Simulation summary

## Cr6SnSi (space group P-3)
HSE06 results
electronic density of states near the Fermi level (within about 0.4 eV): 0.549 states/eV per atom

## L10 iron palladium, 120° spin spiral
PBEsol results
electronic density of states near the Fermi level (within about 0.4 eV): 1.450 states/eV per atom
maximum site-projected spin moment: 2.797 Bohr magnetons
energy difference E − E(ferromagnetic start): 220.7 meV per Fe atom
experimental value: FePd (P4/mmm): ordered moment = 3.01 μB (for Fe, extrapolated from room temperature to 0 K, by neutron diffraction)

## ZrNb2Si2C5 (space group P3m1), P3m1 order with 20% unlike pairs
revTPSS results
electronic density of states near the Fermi level (within about 0.4 eV): 0.292 states/eV per atom

## GaFeMnW (space group P4$_{2}$22), 5 GPa
LAK results
electronic density of states near the Fermi level (within about 0.4 eV): 0.298 states/eV per atom

## Ge$_{5}$Si$_{8}$C (space group R3m), (0001) in-plane biaxial strain of -1%
r2SCAN results
electronic density of states near the Fermi level (within about 0.4 eV): 0.056 states/eV per atom
strain energy per atom: 2.744 meV per atom
avg. in-plane stress (+ = tension): -2.235 GPa

## V3Nb3Ge2Si (space group P-62m), no spin
AM05 results
electronic density of states near the Fermi level (within about 0.4 eV): 1.022 states/eV per atom

## CoMnC$_{2}$ (space group Amm2), 6 GPa
HSE06 results
electronic density of states near the Fermi level (within about 0.4 eV): 0.114 states/eV per atom
arithmetic mean of the Voigt and Reuss shear moduli: 117.8 GPa
Hill Young's modulus E$_{H}$: 312.1 GPa
VRH Poisson's ratio: 0.324
longitudinal wave velocity of the polycrystalline aggregate: 8.171 km s⁻¹
polycrystalline transverse sound velocity: 4.168 km s⁻¹

## CrCa$_{2}$P$_{3}$ (space group P$\bar{1}$)
r2SCAN+rVV10 results
electronic density of states near the Fermi level (within about 0.4 eV): 0.385 states/eV per atom

## Sb$_{4}$S$_{3}$ (space group R$\bar{3}$m)
HSE06+D3(BJ) results
electronic density of states near the Fermi level (within about 0.4 eV): 0.074 states/eV per atom

## Ru$_{3}$SrBa$_{2}$O$_{9}$ (space group R$\bar{3}$m), 3 GPa
OFR2 results
electronic density of states near the Fermi level (within about 0.4 eV): 0.599 states/eV per atom

## ordered Cu$_{2}$Al$_{0.5}$In$_{0.5}$S$_{3}$ (space group Cm), uniaxially strained by +2% along [001]
LDA results
electronic density of states near the Fermi level (within about 0.4 eV): 0.513 states/eV per atom

## Zr2Nb2Cr6CoNi (space group P2/m), on the lattice of Ta2Nb2Cr6CoNi
HSEsol results
electronic density of states near the Fermi level (within about 0.4 eV): 0.777 states/eV per atom

## GaCoCu$_{2}$Se$_{4}$ (space group Fmm2), 120° spin spiral
AM05 results
electronic density of states near the Fermi level (within about 0.4 eV): 0.596 states/eV per atom
maximum site-projected spin moment: 1.980 Bohr magnetons
relative energy vs. the run started with all spins parallel: -14.90 meV per Co atom

## Y2C3 (space group I-43d), +2.4% uniaxial strain along [001], other dimensions held
PBEsol results
electronic density of states near the Fermi level (within about 0.4 eV): 0.360 states/eV per atom
strain energy per atom: 5.139 meV per atom
applied uniaxial stress (σ > 0 for tension): 5.930 GPa

## CeAs5 (space group P21/m)
HISS results
electronic density of states near the Fermi level (within about 0.4 eV): 0.122 states/eV per atom
degree of spin polarisation around E$_{F}$: 4.85 %
maximum site-projected spin moment: 0.982 Bohr magnetons

## Al$_{3}$Ag$_{4}$Co (space group R3m), ferromagnetic
N12 results
electronic density of states near the Fermi level (within about 0.4 eV): 0.434 states/eV per atom
degree of spin polarisation around E$_{F}$: -12.55 %
maximum site-projected spin moment: 0.506 Bohr magnetons